DFT results

BaCu2S4Sn (space group C2, No. 5) / r²SCAN / Pugh ratio (K/G): 2.11 / longitudinal acoustic velocity: 3.81 km/s / vt: 2.05 km/s / average speed of sound: 2.29 km/s / Debye temp.: 236 K / minimum lattice thermal conductivity: 0.53 W/(m·K); vs experiment: BaCu2S4Sn (P31): Debye temperature = 275.4 K (polycrystal, calorimetric, T^3 term of low-temperature heat capacity)
CK3O8V (space group Cm, No. 8) / r²SCAN / mean Bader charge on potassium atoms: 0.89 e / mean Bader charge on vanadium atoms: 2.22 e / mean Bader charge on carbon atoms: 2.34 e / mean Bader charge on oxygen atoms: -0.90 e
Y4PdAg3 (space group P4/mmm) / r²SCAN / elastic stiffness constant C11: 114 GPa / elastic stiffness constant C12: 58.5 GPa / elastic stiffness constant C13: 61.1 GPa / elastic stiffness constant C33: 109 GPa / elastic stiffness constant C44: 31.1 GPa / elastic stiffness constant C66: 32.6 GPa
CeErK2Se4 (space group P2/m, No. 10) / r2SCAN+rVV10 / minimum Er–Se interatomic distance: 2.86 Å / minimum Ce–Se interatomic distance: 2.96 Å / minimum K–Se interatomic distance: 3.24 Å
InTi5S8 (space group C2/m) / r²SCAN / modulus of elasticity in shear: 39.2 GPa / Young's modulus: 97.6 GPa / ν: 0.24 / ρ_calc: 3.85 g/cc / modulus of hydrostatic compression: 62.9 GPa / universal anisotropic index: 0.36
AgInLa2Te5 (space group Cmc21, No. 36) / r2SCAN+rVV10 shifted to the HSE06 gap / refractive index extrapolated to infinite wavelength: 3.41 / ε_inf: 11.7 / n at 589 nm: 4.14 / optical birefringence (λ → ∞): 0.136 / birefringence value (Δn) at λ = 589 nm: 0.209 / lowest photon energy with direct absorption coefficient α_dir ≥ 1 μm⁻¹: 1.36 eV
Ga3PtSc2 (space group P3m1, No. 156) / r²SCAN / elastic stiffness constant C11: 181 GPa / elastic stiffness constant C12: 98.9 GPa / elastic stiffness constant C13: 74.0 GPa / elastic stiffness constant C33: 96.4 GPa / elastic stiffness constant C44: 62.6 GPa / elastic stiffness constant C14: -2.6 GPa
Cs2SbHCl6 (space group Cm) / r2SCAN+rVV10 / electron DOS mass mde: 2.7 m0 / effective conduction band density of states (300 K): 1.1e+20 cm⁻³ / energy difference between the first and second conduction bands: 0.36 eV / hole effective mass mp*: 1.6 m0 / hole DOS effective mass: 3.1 m0 / effective density of states for holes at T = 300 K: 1.3e+20 cm⁻³
CsCl-type TaW / r²SCAN / mean Bader charge on tantalum atoms: 0.70 e / mean Bader charge on tungsten atoms: -0.70 e
Pd3Pt4Al (space group I4/mmm) / r²SCAN / net magnetic moment μ: 0.1 μ_B/atom
C7H6BNO2 (space group P21/c, No. 14) / r2SCAN+rVV10 / E(VB) − E(VB−1): 0.00 eV
GeLiNi3 (space group Cmcm, No. 63) / r²SCAN / hyperbolic spectral bandwidth Δ(ħω): 0.00 eV / interband ε2 averaged over 800–2500 nm: 34